{"formula": "α-Cr₂O₃", "case": "using the r2SCAN+U-optimized structure", "experiment": "refractive index 2.55 (hexagonal)", "xc": "GGA-PBEsol", "remark": "on the structure from r²SCAN+U, of the electrons alone, at long wavelengths", "optical index n": 3.26, "refractive index anisotropy (Δn)": 0.0919}
{"formula": "euclase (BeAlSiO₅H)", "experiment": "refractive index 1.65 (euclase, at 589 nm, birefringent), size of the birefringence 0.019 (euclase, single crystal, at 589 nm)", "xc": "LDA", "remark": "of the electrons alone, at long wavelengths", "optical index n": 1.71, "refractive index anisotropy (Δn)": 0.0225}
{"formula": "weissbergite (TlSbS₂)", "case": "cell and ions relaxed in r2SCAN+rVV10", "xc": "HSE06", "remark": "on the structure from r²SCAN+rVV10, of the electrons alone, at long wavelengths", "optical index n": 2.96, "refractive index anisotropy (Δn)": 0.561}
{"formula": "siderite (FeCO₃)", "experiment": "refractive index 1.79 (siderite, at 589 nm, mean of principal indices), size of the birefringence 0.242 (siderite, at 589 nm)", "xc": "RPBE", "remark": "of the electrons alone, at long wavelengths", "optical index n": 2.12, "refractive index anisotropy (Δn)": 0.381}
{"formula": "rock-salt AgCl", "sg": "Fm3̄m, #225", "experiment": "refractive index 2.071 (at 589.3 nm)", "xc": "revPBE+D3", "remark": "of the electrons alone, at long wavelengths", "optical index n": 2.24, "refractive index anisotropy (Δn)": 0.000}
{"formula": "Bi4Si3O12", "sg": "I-43d", "experiment": "refractive index 2.05 (eulytine, at 589 nm)", "xc": "HSE06", "remark": "of the electrons alone, at long wavelengths", "optical index n": 1.92, "refractive index anisotropy (Δn)": 0.000}
{"formula": "NiO", "sg": "Fm-3m", "experiment": "refractive index 2.27 (bunsenite, rock-salt, at 671 nm), size of the birefringence 0.003 (at 590 nm, thin layer, single antiferromagnetic domain below Néel temperature, optic axis [111], approximate)", "xc": "PBE+U", "remark": "of the electrons alone, at long wavelengths", "optical index n": 2.36, "refractive index anisotropy (Δn)": 0.000}
{"formula": "BaNd2ZnO5", "sg": "I4/mcm", "xc": "revPBE", "remark": "of the electrons alone, at long wavelengths", "optical index n": 2.18, "refractive index anisotropy (Δn)": 0.0179}
{"formula": "NaI", "sg": "Fm-3m", "experiment": "refractive index 1.74 (at 1000 nm)", "xc": "revPBE", "remark": "of the electrons alone, at long wavelengths", "optical index n": 1.77, "refractive index anisotropy (Δn)": 0.000}
{"formula": "2H-MoSe₂", "sg": "P6₃/mmc, #194", "experiment": "refractive index 4.22, size of the birefringence 1.44 (layered, uniaxial, at 1550 nm, optically negative, spectroscopic ellipsometry)", "xc": "HSEsol", "remark": "of the electrons alone, at long wavelengths", "optical index n": 3.45, "refractive index anisotropy (Δn)": 1.39}
{"formula": "ScPrO₃", "sg": "Pnma, #62", "experiment": "ScPrO3 (Pnma): refractive index 2.2 (film, ellipsometry at 400 nm)", "xc": "r2SCAN0", "remark": "of the electrons alone, at long wavelengths", "optical index n": 2.02, "refractive index anisotropy (Δn)": 0.0422}
{"formula": "Sr2CuO2Br2", "sg": "I4/mmm", "xc": "PBE0", "remark": "of the electrons alone, at long wavelengths", "optical index n": 1.90, "refractive index anisotropy (Δn)": 0.173}
{"formula": "chalcopyrite SnCdP₂", "experiment": "refractive index 3.1 (chalcopyrite, at 1600 nm)", "xc": "LDA", "remark": "of the electrons alone, at long wavelengths", "optical index n": 3.67, "refractive index anisotropy (Δn)": 0.0811}
{"formula": "rock-salt CsF", "sg": "Fm-3m", "experiment": "refractive index 1.48 (emission peak 390 nm)", "xc": "r2SCAN+D3", "remark": "of the electrons alone, at long wavelengths", "optical index n": 1.51, "refractive index anisotropy (Δn)": 0.000}
{"formula": "CaTe₂O₅", "sg": "P2₁/c, #14", "xc": "RPBE", "remark": "of the electrons alone, at long wavelengths", "optical index n": 1.83, "refractive index anisotropy (Δn)": 0.197}
{"formula": "chalcopyrite InAgTe₂", "case": "cell and ions relaxed in r2SCAN+rVV10", "experiment": "refractive index 3.4 (chalcopyrite)", "xc": "r2SCAN+rVV10 with independent particles and G0W0's gap", "remark": "at long wavelengths", "optical index n": 3.00}